Simulation summary

Experiment gives MnLiO2 (Pmmn) a formation enthalpy of -839.4 kJ/mol, or -2.175 eV/atom (powder, 300 K). We ran r²SCAN+U+rVV10 on MnLiO₂ (space group Cm, monoclinic) and found that its energy of formation is -2.15 eV per atom.

When GaCa₂Li (space group Fm3̄m, cubic) is calculated with DFT-PBE, the energy of formation is -0.28 eV per atom.

When FeTa₄P (space group I422, tetragonal) is calculated with DFT-r2SCAN, the energy of formation is -0.51 eV per atom.

We ran DFT-r2SCAN on LaBS3 (space group Pna21) and found that its energy of formation is -1.56 eV per atom.

When ordered Cs₀.₅K₀.₅ (space group P6̄m2, hexagonal) is calculated with DFT-PBE, the energy of formation is 0.02 eV per atom.

We ran r²SCAN+U+rVV10 on MoGaO₃ (space group C2/m, monoclinic) and found that its energy of formation is -2.06 eV per atom.

We ran DFT-r2SCAN on TiCu₂NaO₄ (space group I4̄2m, tetragonal) and found that its energy of formation is -1.83 eV per atom.

When TaTl₂KTe₄ (space group I4̄2m, tetragonal) is calculated with r²SCAN+rVV10, the energy of formation is -0.55 eV per atom.

We ran r²SCAN+D4 on Se₃S₅Br₄ (space group Cm, monoclinic) and found that its energy of formation is 0.02 eV per atom.

When BaZnF4 (space group Cmc21) is calculated with r²SCAN+rVV10, the energy of formation is -3.45 eV per atom.

When GaRbSb₂ (space group P4₂/ncm, tetragonal) is calculated with r²SCAN+rVV10, the energy of formation is -0.40 eV per atom.

When TaNa₃Te₄ (space group P4̄3m, cubic) is calculated with DFT-r2SCAN, the energy of formation is -0.76 eV per atom.

When SbAsF8 (space group P21/m) is calculated with r²SCAN+D4, the energy of formation is -2.38 eV per atom.

We ran DFT-r2SCAN on KAgCl2F (space group P4/mmm) and found that its energy of formation is -1.52 eV per atom.

We ran DFT-r2SCAN on OsMgSi (space group P4/nmm, tetragonal) (treated as non-magnetic) and found that its energy of formation is -0.32 eV per atom.

As measured, Cu3Sb (phase not stated) has a formation enthalpy of -2.5 kcal/mol (298 K). When epsilon-Cu₃Sb is calculated with DFT-r2SCAN, the energy of formation is 0.10 eV per atom.